{"formula": "FrK3Cl4", "sg": "#65", "xc": "GGA-PBEsol", "εs": 6.5}
{"formula": "Sc2Se3", "sg": "#148", "xc": "PET-OMAD-S (machine-learned potential)", "c44 [GPa]": 32.74, "VRH Poisson's ratio": 0.213, "longitudinal wave speed cL in a polycrystal [km s⁻¹]": 4.384, "transverse elastic wave velocity in the polycrystal [km s⁻¹]": 2.648, "ΘD (elastic) [K]": 303.1}
{"formula": "ordered K0.5Rb0.5MgBi", "sg": "#99", "xc": "HSE06", "density ρ [g/cm3]": 4.670, "mean nearest-neighbour distance [Å]": 3.238, "mean bond length at the Rb site for 9-fold coordination [Å]": 3.839, "mean bond length at the K site for 9-fold coordination [Å]": 3.790}
{"formula": "Ti3Ge2Si4", "sg": "#21", "xc": "HSE06", "calculated band gap [eV]": 0.00}
{"formula": "CaGaAlS4", "sg": "Cmcm", "xc": "GGA-PBEsol", "average electron effective mass [m₀]": 0.49}
{"formula": "La3In2Ga", "sg": "#164", "xc": "HSE06", "B0 [GPa]": 53}
{"formula": "TaAu5", "sg": "#189", "xc": "GGA-PBEsol", "room-temperature resistivity [uOhm cm]": 14.2}
{"formula": "GdAsO4", "sg": "#141", "xc": "PBEsol+U+SOC", "max. atomic spin moment ms [μB]": 6.809, "largest magnitude of the atomic orbital moment μL [μB]": 0.007}
{"formula": "CaZnMg2O4", "sg": "#25", "xc": "PET-MAD-S 1.6+D3(BJ) (machine-learned potential)", "energy relative to the composition-weighted average of CaMgO2 and ZnMgO2 in their Pmmn forms [meV per atom]": 28.65}
{"formula": "Ge4S5O3", "sg": "#1", "xc": "SevenNet-0 (machine-learned potential)", "B0 [GPa]": 20}
{"formula": "Na2ZnSiS2Se2", "sg": "#42", "case": "+2.4% isotropic strain within the (010) plane", "xc": "LDA", "calculated minimum vertical band gap [eV]": 1.301}
{"formula": "HfMoSi4C6", "sg": "#25", "xc": "LDA", "density of states within about 0.4 eV of the Fermi energy [states/eV per atom]": 0.189}
{"formula": "Be3HgS3Se", "sg": "#156", "xc": "HSE06", "ΔEf [eV per atom]": -0.78}
{"formula": "MgMoN2", "sg": "P63/mmc", "case": "-4.5% biaxial strain in the (10-10) plane", "xc": "AM05", "E_strained − E_unstrained [meV per atom]": 77.25, "mean in-plane stress (negative in compression) [GPa]": -30.76}
{"formula": "SrSbBiO6", "sg": "P312", "xc": "optPBE-vdW", "volume per atom [Å^3/atom]": 15.8}
{"formula": "Mg2Zn2S3Se", "sg": "P3m1", "case": "-1% uniaxial strain along [11-20]", "xc": "r²SCAN", "a-axis lattice constant [Å]": 3.966, "unit-cell parameter c [Å]": 12.94, "density ρ [g/cm3]": 3.364, "mean nearest-neighbour distance [Å]": 2.377, "minimum distance from Zn to its nearest neighbors [Å]": 2.333, "maximum first-shell Zn–neighbour separation r_max [Å]": 2.447}
{"formula": "PtZn2Au", "sg": "#123", "xc": "r²SCAN", "volume per atom [Å^3/atom]": 14.9}
{"formula": "ZrNb2AlC2", "sg": "P63/mmc", "xc": "HSE06", "density of states within about 0.4 eV of the Fermi energy [states/eV per atom]": 0.244}
{"formula": "MnGe2I6", "sg": "#12", "xc": "SCAN+rVV10", "net spin moment [μB/atom]": 0.56}
{"formula": "SnPtMo2S8", "sg": "#187", "xc": "LDA", "calculated band gap [eV]": 0.00}
{"formula": "Li5InO4", "sg": "#10", "xc": "HSE06+BSE", "electron–hole binding energy of the lowest direct excitonic state [eV]": 0.818, "energy of the first bright exciton [eV]": 4.357, "index of refraction at 589 nm (excitons included)": 1.915}
{"formula": "In4BAs5", "sg": "#160", "xc": "GGA-PBEsol", "volume per atom [Å^3/atom]": 25.3}
{"formula": "beta-cristobalite SiO2", "sg": "#122", "case": "+3% isotropic strain within the (110) plane", "xc": "r²SCAN", "volume per atom [Å^3/atom]": 15.8, "measured": "unstrained SiO2 (P3221): volume 12.54 Å³/atom (diffraction)"}
{"formula": "Al2B6N5P3", "sg": "#156", "xc": "GFN1-xTB (tight binding)", "volume per atom [Å^3/atom]": 9.7}